First-principles data

Compound; Space group; Case; Functional; Remark; Result; expt.
ordered W0.75Mo0.25S1.5Te0.5; Pm, No. 6; -; PBE0@PBE; -; theoretical E_gap 1.77 eV; -
aphthitalite (K1.5Na0.5SO4); -; under 10 GPa pressure; DFT-PBEsol; doubtful; directionally averaged hole effective mass (harmonic mean) 4.837 mₑ; -
Mg2Hg4S3Se3; P3m1, No. 156; -; PET-MAD-S 1.6 (machine-learned potential); -; wavenumber of the lowest-lying optical phonon at the Brillouin zone centre (negative if imaginary) 18.29 1/cm; -
cubic ScPb2TaO6; -; -; DFT-r2SCAN; -; E − E(P4/mmm) -27.72 meV per atom; -
ordered Sc0.75In0.25N; C2/m, No. 12; C2/m site ordering, fraction of unlike pairs = 46%; DFT-r2SCAN; -; E_f -1.62 eV atom⁻¹; -
ferroelectric lithium niobate; R3c, No. 161; (11-20) plane strained biaxially by -3%; PET-OMat-S (machine-learned potential); -; volume per atom 10.6 Å^3/atom; unstrained LiNbO3 (R3c): volume = 10.62 Å³/atom (293 K, diffraction)
VReS4; -; ultrathin sheet; DFT-r2SCAN; -; valence band maximum below the vacuum level 5.78 eV; -
AgGaOSe; R3m, No. 160; using the AgGaOS cell parameters; DFT (LDA); -; "mean nearest-neighbor separation 2.278 Å; average distance from the Se site to its 6 nearest neighbors 2.560 Å"; -
ordered SnS0.4Se0.6; R-3m, No. 166; uniaxially strained by -3% along [100]; CHGNet 0.3.0 (machine-learned potential); -; volume per atom 26.6 Å^3/atom; -
TiSi2O6; C222, No. 21; uniaxially strained by -1.6% along [010]; DFT (LDA); -; theoretical E_gap 4.27 eV; -
Sn3PtS7Se; R3m, No. 160; uniaxially strained by +1% along [0001]; DFT-PBEsol; doubtful; low-frequency dielectric constant 13.7; -
Ge3As4; Fd-3m, No. 227; -; DFT-PBEsol; doubtful: it includes the strain energy of another functional's geometry; E_f 0.24 eV atom⁻¹; -